Calculated properties

monoclinic AsSe₂ (C2/m) by r2SCAN+D3(BJ) => calculated band gap 0.7 eV
orthorhombic CoNiAgCu (Pmm2) by EAM (force field) (remark: without LO-TO splitting) => highest zone-center phonon 250 cm-1
monoclinic Mg₂Ir₂Ga₃ (C2/m), +2.4% biaxial strain in the (001) plane, other dimensions held by GGA-PBEsol => density of states within about 0.2 eV of the Fermi level 0.400 states/eV per atom, mean in-plane stress, positive in tension 4.610 GPa
La6MoO12 (R-3) by GGA-PBEsol (remark: doubtful) => electron effective mass 4.79 m_e
Nb8Re (I4/mmm) by r²SCAN => density 9.771 g/cm³, mean distance to the nearest neighbour 2.804 Å, lattice constant a 9.858 Å, lattice constant c 3.251 Å, mean distance from the Re site to its 8 nearest neighbours 2.782 Å
orthorhombic Co₂Ag₃Cu₃ (Amm2) by PBEsol+DMFT => largest lasting moment of a d shell in the paramagnet 1.285 μB, largest instantaneous moment of a d shell 1.706 μB, mass enhancement of the quasiparticles 3.617
HfFeNi6 (P4/mmm), -1% uniaxial strain along [001] by r²SCAN => density of states within about 0.2 eV of the Fermi level 0.528 states/eV per atom, spin polarisation near the Fermi level -63.64 %, largest spin moment on one atom 3.264 μB
monoclinic CdSbSe₂Cl (C2/m) by r2SCAN+D3(BJ)-ATM => formation energy -0.7 eV/atom
tetragonal HfIr₂Cu (P4/mmm) by r²SCAN => density 17.52 g/cm³, mean distance to the nearest neighbour 2.733 Å, lattice constant a 3.983 Å, lattice constant c 3.743 Å, mean distance from the Ir site to its 12 nearest neighbours 2.760 Å
rhombohedral ZnAl₂GeO₆ (R3) by HSE => calculated band gap 5.6 eV
rhombohedral BaMoF₆ (R-3) by GGA-PBEsol => formation energy -3.0 eV/atom
hexagonal ordered Zr₁.₅Ti₁.₅Sn (P-6m2) by MACE-MPA-0 (machine-learned potential) => volume 20 Å³/atom
monoclinic C₁₀H₉NO₂ (P2₁) by PET-OMAD-S+D3(BJ) (machine-learned potential) => volume 9 Å³/atom [experiment: volume = 9.85 Å³/atom (294 K, diffraction)]
monoclinic ZrNi₃Ge₂Si₂ (Pm), +5.4% shear strain between [010] and [100] by HSE => density of states within about 0.2 eV of the Fermi level 0.255 states/eV per atom, energy relative to the unstrained cell 8.108 meV/atom, shear stress 3.345 GPa
orthorhombic ordered ScCu₂Si₀.₅Ge₀.₅C (Amm2) by PET-OMat-S (machine-learned potential) (remark: without LO-TO splitting) => highest zone-center phonon 694 cm-1
NiCu2Sn4 (R-3m), -1.5% biaxial strain in the (0001) plane by r²SCAN => density of states within about 0.2 eV of the Fermi level 0.371 states/eV per atom, energy relative to the unstrained cell 4.545 meV/atom, mean in-plane stress, positive in tension -2.425 GPa